DFT results

- LiY<sub>4</sub>Co<sub>3</sub>C<sub>4</sub> (lithium yttrium cobalt carbide) (Fmmm): r²SCAN E<sub>form</sub> -0.30 eV/atom
- Ge<sub>2</sub>Si<sub>3</sub>Se<sub>5</sub> (P-1): r²SCAN+rVV10 E<sub>form</sub> -0.34 eV/atom
- V<sub>4</sub>AlC<sub>4</sub> (vanadium aluminum carbide) (I4/m): GGA-PBEsol E<sub>form</sub> -0.44 eV/atom
- MgSn<sub>2</sub>VO<sub>6</sub> (magnesium tin vanadium oxide) (P-1): r²SCAN+U E<sub>form</sub> -2.22 eV/atom
- Ru<sub>2</sub>SiO<sub>7</sub> (P222<sub>1</sub>): r²SCAN+rVV10 E<sub>form</sub> -1.64 eV/atom
- GaSe (gallium selenide) (P-6m2): r²SCAN+rVV10 E<sub>form</sub> -0.68 eV/atom; vs measured: formation enthalpy = -159 kJ/mol, or -0.824 eV/atom (298 K)
- LiCuMg<sub>3</sub>Ni<sub>3</sub>O<sub>8</sub> (C2/m): r²SCAN+U E<sub>form</sub> -1.90 eV/atom
- Pt-Ga compound Pt<sub>3</sub>Ga<sub>5</sub> (P6<sub>3</sub>mc), without spin polarization: r²SCAN E<sub>form</sub> -0.54 eV/atom
- In<sub>2</sub>IrO<sub>5</sub> (indium iridium oxide) (C2/c): r²SCAN E<sub>form</sub> -1.39 eV/atom
- Th<sub>2</sub>HfO<sub>6</sub> (thorium hafnium oxide) (Pbcn): r²SCAN E<sub>form</sub> -4.04 eV/atom
- HfMn<sub>3</sub>N (hafnium manganese nitride) (Pm-3m): r²SCAN E<sub>form</sub> -0.32 eV/atom
- TiRu<sub>2</sub>O<sub>7</sub> (titanium ruthenium oxide) (P4<sub>2</sub>/mmc): r²SCAN+rVV10 E<sub>form</sub> -1.64 eV/atom